Compound & Symmetry & System & Theory & Remark & Result & measured \\
\hline
γ-Ni$_2$SiO$_4$ & - & carbon atom occupying a silicon lattice site ($\mathrm{C_{Si}}$), 1 of 4 replaced & DFT-r2SCAN & - & a 7.949 Å; average nearest-neighbor distance at the 4-coordinate dopant site 1.435 Å; ΔV$_{atom}$/V$_{atom}$ -3.410 % & - \\
Mg2ScZn & P4mm & Al substituting for Zn, 1 in 8 & DFT-r2SCAN & - & energy of substitution 0.12 eV & - \\
Cs$_2$AgFeCl$_6$ (110) surface & Fm$\bar{3}$m, #225 & thickness t = 7.1 Å & DFT-HSE06 & not the ground state & computed bandgap energy 2.41 eV & bulk Cs2AgFeCl6 (Fm-3m): band gap = 1.55 eV \\
Cd$_4$HgO$_5$ & C2/m, #12 & nitrogen atom occupying an oxygen lattice site ($\mathrm{N_{O}}$) (next to 6 Cd), 1 of 15 replaced & DFT-r2SCAN & - & energy of substitution 4.78 eV & - \\
YSI & Pmmn, #59 & two-dimensional structure, 2-layer stack & HSE06+D3 & - & computed E$_g$^dir 3.736 eV; harmonic mean of the directional hole effective masses 0.435 m0 & - \\
modified spinel Mg$_2$SiO$_4$ & - & platinum atom occupying a silicon lattice site ($\mathrm{Pt_{Si}}$), 1 of 8 replaced & HISS & doubtful & computed largest energy gap near the Fermi level 3.029 eV & undoped Mg2SiO4 (forsterite, Pnma): band gap = 8.8 eV \\
Sc$_5$AuAl$_4$ & P4/mmm, #123 & - & r2SCAN+SOC & doubtful: it includes the strain energy of another functional's geometry & E$_{form}$ -0.57 eV/atom & - \\
MnZnF$_4$ & P2$_1$/c, #14 & - & DFT-r2SCAN & not the ground state; doubtful & harmonic mean of the directional hole effective masses 2.470 m0 & - \\
Nb5Pd4Au & P4/mmm & (110) surface, 7.9 Å film & DFT-r2SCAN & - & γ$_{surf}$ 2.21 J/m² & - \\
CaS$_2$O$_6$ & R3, #146 & two-dimensional structure, 2-layer stack & r2SCAN+D3(BJ) & - & cleavage energy 0.15 J/m² & - \\
Cd$_3$HgSe$_3$S & Amm2, #38 & - & DFT-HSE06 & - & E$_{form}$ -0.62 eV/atom & - \\
Ti$_2$Ru$_3$Ni$_2$Al$_3$ & C2/m, #12 & - & DFT (LDA) & doubtful: it includes the strain energy of another functional's geometry & E$_{form}$ -0.69 eV/atom & - \\
Cs2Li3I5 & C2/m & - & r2SCAN+D3(BJ)-ATM & doubtful: it includes the strain energy of another functional's geometry & E$_{form}$ -1.73 eV/atom & - \\
Ba$_5$SnS$_6$ & C2/m, #12 & - & DFT-HSE06 & - & computed bandgap energy 2.59 eV & - \\
TiNb$_2$C & P6$_3$/mmc, #194 & - & SevenNet-0 (machine-learned potential) & - & Hill shear modulus 40.39 GPa; aggregate Young's modulus Y (VRH) 112.5 GPa; c$_{11}$ 264.4 GPa; c$_{12}$ 149.4 GPa; c$_{13}$ 131.1 GPa; c$_{33}$ 228.5 GPa & - \\
AgBC$_4$N$_4$ & P$\bar{4}$3m, #215 & molybdenum atom occupying a silver lattice site ($\mathrm{Mo_{Ag}}$), 1 of 4 replaced & rev-vdW-DF2 & - & total spin magnetic moment of the cell 0.999 μB; maximum atom-resolved spin moment 0.417 μB & - \\